First-principles data

| Formula | Symmetry | Case | Functional | Result | experimental value |
|---|---|---|---|---|---|
| Ga4Al2N5Sb | P3m1 | - | r2SCAN+rVV10 | electronic density of states near the Fermi level (within about 0.4 eV) 0.091 states/eV per atom | - |
| Pb2Te3 | R-3m | - | LDA | theoretical band gap 0.00 eV | - |
| orthorhombic cesium rubidium silver antimonide (CsRbAgSb) | Ama2, orthorhombic | biaxially strained by -1.5% in the (001) plane | MN12-SX | theoretical minimum direct band gap 1.376 eV | - |
| rhombohedral ordered Hg0.8Cd0.2Se0.2Te0.8 | R3m, rhombohedral | +1.2% [11-20]/[0001] shear strain | r²SCAN | minimum optical phonon frequency ω_min at the Γ point (imaginary modes negative) 15.12 cm-1 | - |
| rhombohedral BeHg3S3Te | R3m, rhombohedral | uniaxially strained by -0.8% along [1-100] | HSE06 | theoretical band gap 1.20 eV | - |
| monoclinic AlAsBGaInSb3 | Pm, monoclinic | - | r²SCAN | electronic density of states near the Fermi level (within about 0.4 eV) 0.076 states/eV per atom; highest zone-center phonon frequency of the computed cell 520.8 cm-1; AlInGaBAs4–AlInGaBSb4 mixing energy (Pm endmembers as reference) 53.59 meV/atom | - |
| monoclinic ordered Mg0.25Hg0.25Zn0.25Cd0.25Te | Cm, monoclinic | - | HSE06 | highest zone-center phonon frequency of the computed cell 255.8 cm-1; MgHgZn2Te4–MgHgCd2Te4 mixing energy (Cm endmembers as reference) 5.093 meV/atom | - |
| tetragonal BMg3N3 | P4/mmm, tetragonal | external pressure of 4 GPa | PET-MAD-S 1.6 (machine-learned potential) | minimum optical phonon frequency ω_min at the Γ point (imaginary modes negative) 155.5 cm-1; average κL at room temperature 22.30 W m-1 K-1; κ_lat ⊥ c at room temperature 26.21 W m-1 K-1; c-axis κ_lat at room temperature 14.49 W m-1 K-1; orientation-averaged phonon thermal conductivity at room temperature for isotopically pure material 23.48 W m-1 K-1 | - |
| trigonal Se | P3121, trigonal | - | r2SCAN+rVV10 | atomic volume 26.8 A^3/atom | volume = 26.10 Å³/atom (diffraction) |
| ZnTl2Cl2 | I4/mmm | - | OFR2 | hole effective mass mh* harmonically averaged over directions 1.956 m0 | - |
| orthorhombic ordered Ba0.5Ca0.5Si2 | C2221, orthorhombic | - | HISS | bulk modulus B0 66 GPa | - |
| ZrInGa2 | I-4m2 | - | r²SCAN | theoretical band gap 0.00 eV | - |